First-principles data

## Ba₂ZrTiO₆ in Fm-3m, #225, Vac_Ti⁰, 40-atom simulation cell, with respect to the elemental phases
GGA-PBE results
defect formation enthalpy ΔH_f: 14.94 eV

## rhombohedral bismuth(III) telluride, freestanding sheet, 2 layers thick
GGA-PBEsol results
computed band gap: 0.59 eV
lab value: Bi2Te3 (rhombohedral tetradymite, R-3m): band gap = 0.14 eV (film, 10 layers, 300 K, ARPES)

## SnC in P63mc
LDA results
computed largest spacing between adjacent energy levels near the Fermi level: 1.706 eV
computed ε(lowest unoccupied) − ε(highest occupied): 1.706 eV

## WMoTe2S2, sheet
optB88-vdW results
E_vac − E_F: 5.01 eV

## YP (yttrium monophosphide) in Fm-3m, #225
LDA results
electronic density of states near the Fermi level (within about 0.2 eV): 0.118 states/eV per atom

## SnSiC2 in P3m1, neutral H interstitial, 32-atom cell, from the pure elements
GGA-PBEsol results
defect formation enthalpy ΔH_f: 2.00 eV

## CuSnO₂ in P4mm, #99, freestanding sheet, 3 layers thick
PBE+D3(BJ) results
E_vac − E_F: 5.12 eV

## PdNiGeSi in P2₁/m, #11, (001)-oriented surface, film 6.0 angstroms in thickness
r2SCAN+rVV10 results
electronic density of states near the Fermi level (within about 0.2 eV): 0.460 states/eV per atom

## InAlNSb in P3m1
optB88-vdW results
volume: 22.5 A^3/atom

## B2 nickel monoaluminide, (110)-oriented surface, film 10.1 angstroms in thickness
GGA-PBE results
remark: doubtful: it includes the strain energy of another functional's geometry
surface energy per unit area: 1.55 J/m^2

## CoCdAs in P4/nmm, #129, (100)-oriented surface, film 8.0 angstroms in thickness
GGA-PBE results
E_vac − E_F: 4.28 eV

## CoWP in Pnma, #62
r²SCAN results
electronic density of states near the Fermi level (within about 0.4 eV): 0.567 states/eV per atom

## zinc-blende GaP in F-43m
GGA-PBEsol results
static relative permittivity: 12.7
lab value: static permittivity = 11.1 (zincblende, 298 K)

## TiNiSi₂ in Pmmn, #59, (100)-oriented surface, film 5.8 angstroms in thickness
LDA results
E_vac − E_F: 4.78 eV

## hexagonal diamond Si in P63/mmc, (10-10) surface, 9.9 Å film, hydrogen-capped
PW91 results
electron affinity (EA): 3.82 eV

## Cr (chromium metal) in Im-3m, #229, (110)-oriented surface, film 10.1 angstroms in thickness
RPBE results
remark: doubtful
E_vac − E_F: 4.38 eV
lab value: Cr (bcc, Im-3m): work function = 4.6 eV